1. rhombohedral MoS2, (0001) in-plane biaxial strain of +1.5%: r2SCAN+rVV10 (remark: without LO-TO splitting) top zone-centre optical mode 461 cm⁻¹ [expt.: unstrained MoS2 (P63/mmc): highest zone-centre phonon 470 cm⁻¹ (300 K, infrared reflectivity)]
2. tetragonal WO3 (P4/nmm): PBE+SOC calculated minimum direct band gap 0.586 eV [expt.: WO3 (P21/c): smallest direct gap 3.5 eV (direct optical gap, photoelectrochemical)]
3. rhombohedral CdSnO3 (R32), +2.25% uniaxial deformation along [1-100]: r2SCAN+D3(BJ) calculated minimum direct band gap 1.126 eV [expt.: unstrained CdSnO3 (Pnma): band gap 3.0 eV (powder)]
4. 2H-WSe2 (P63/mmc), at 1 GPa: PBE+D3(BJ) cell parameter a 3.268 Å, c-axis length 12.64 Å, D_calc 9.710 g/cm3, average distance from each atom to its closest neighbor 2.530 Å, shortest Se–X distance (X in the first shell) 2.530 Å, longest Se bond length in the first coordination shell 2.530 Å [expt.: WSe2 (P63/mmc) at ambient pressure: a = 3.286 Å (synchrotron powder XRD); WSe2 (hexagonal, P63/mmc) at ambient pressure: density 9.2 g/cm³ (298 K)]
5. trigonal VW2NbS8 (P3m1), (0001) in-plane biaxial strain of +2.25%: DFT-PBE (remark: doubtful: the average over energy may be far from the value at the Fermi level itself, and can even change the other way) electronic DOS in a window of about ±0.4 eV centered on the Fermi energy 0.320 states/eV per atom, DOS spin polarization near EF -11.81 %
6. tetragonal ordered LiCl0.8Br0.2 (I4/mmm): DFT-PBEsol static k value 14
7. cubic VB (Fm-3m): DFT (LDA) (remark: without LO-TO splitting) top zone-centre optical mode 663 cm⁻¹
8. β-Si3N4, +3% (11-20) biaxial strain, out-of-plane dimension fixed: DFT-PBEsol average distance from each atom to its closest neighbor 1.764 Å, shortest Si–X distance (X in the first shell) 1.759 Å, longest Si bond length in the first coordination shell 1.786 Å